DFT results

[r2SCAN] Cs3Ca2I2Br5 [I4/mmm]: net magnetization = 0.00 Bohr magnetons per atom
[r²SCAN+rVV10] hexagonal GST147: net magnetization = 0.00 Bohr magnetons per atom
[r²SCANh] Ca4ZnO5 [I4]: net magnetization = 0.00 Bohr magnetons per atom
[r²SCAN+U] V3BO6 [Pnma]: net magnetization = 0.60 Bohr magnetons per atom
[r2SCAN] RuAsTe [P21/c]: net magnetization = 0.00 Bohr magnetons per atom
[optB86b-vdW] Pd3Te4 [C2/m]: net magnetization = 0.00 Bohr magnetons per atom
[optB86b-vdW] HfAu [P4/nmm]: net magnetization = 0.00 Bohr magnetons per atom
[r²SCAN+rVV10] Rh4Si3As [Pm]: net magnetization = 0.00 Bohr magnetons per atom
[r2SCAN] YIrGe [Pnma]: net magnetization = 0.00 Bohr magnetons per atom
[r2SCAN] Ce2Cu2Hg [Cmmm] (remark: the magnetic order is undecided): net magnetization = 0.50 Bohr magnetons per atom
[r2SCAN] L12 Mn3Ge [Pm-3m]: net magnetization = 0.00 Bohr magnetons per atom [expt.: Mn3Ge (D0_22, I4/mmm): saturation moment per atom 0.23 μB (298 K, composition Mn3.4Ge)]
[HSE06] BaSr2(PO4)2 [R-3m]: net magnetization = 0.00 Bohr magnetons per atom
[r2SCAN] α-cadmium(II) sulfate: net magnetization = 0.00 Bohr magnetons per atom
[r2SCAN] potassium pentafluorotellurate(IV) [Pbcm]: net magnetization = 0.00 Bohr magnetons per atom
[HSE06] chalcopyrite cadmium germanium diarsenide: net magnetization = 0.00 Bohr magnetons per atom
[r2SCAN] Sc5S7 [C2/m]: net magnetization = 0.00 Bohr magnetons per atom
[r2SCAN] YCdTl [P63mc]: net magnetization = 0.00 Bohr magnetons per atom
[HSE06] hexavanadium tridecaoxide [P-1]: net magnetization = 0.00 Bohr magnetons per atom
[r2SCAN] Mg3AlN [Pm-3m]: net magnetization = 0.00 Bohr magnetons per atom
[r2SCAN] Zr3TaGa2N2 [P3m1]: net magnetization = 0.00 Bohr magnetons per atom
[r2SCAN] 4H-barium ruthenium trioxide [P6_3/mmc]: net magnetization = 0.00 Bohr magnetons per atom [expt.: BaRuO3 (3C cubic perovskite, Pm-3m): saturation moment per atom 0.16 μB]
[r2SCAN] VCr3 [Fm-3m]: net magnetization = 0.12 Bohr magnetons per atom
[r2SCAN] TiFe14Ga [Cmmm]: net magnetization = 2.13 Bohr magnetons per atom
[PBEsol] SrPdSb [Pnma]: net magnetization = 0.00 Bohr magnetons per atom
[r2SCAN] HfTa3C4 [Pm-3m]: net magnetization = 0.00 Bohr magnetons per atom
[r2SCAN] hexagonal Mn5Si3 [P63/mcm]: net magnetization = 1.75 Bohr magnetons per atom
[PBEsol] Nb5Pd4As4 [I4/m]: net magnetization = 0.00 Bohr magnetons per atom
[r²SCAN+rVV10] BaCu2Te2 [Pnma]: net magnetization = 0.00 Bohr magnetons per atom
[r2SCAN] Sc6AsS5 [C2/m]: net magnetization = 0.00 Bohr magnetons per atom
[HSE06] Tl2MnSnTe4 [I-42m]: net magnetization = 0.00 Bohr magnetons per atom
[r2SCAN] AgAu7Al2 [I4/mmm]: net magnetization = 0.00 Bohr magnetons per atom
[r2SCAN] anti-Ruddlesden–Popper Ca4As2O [I4/mmm]: net magnetization = 0.00 Bohr magnetons per atom